First-principles data

Ir₃U (Pm3̄m), compare: elements by RPBE -> volume in RPBE 16.79 Å³ per atom, formation energy in RPBE -0.643 eV per atom, largest moment on an atom in RPBE 0.00 μB; vs experimental value: volume 16.28 Å³/atom (diffraction)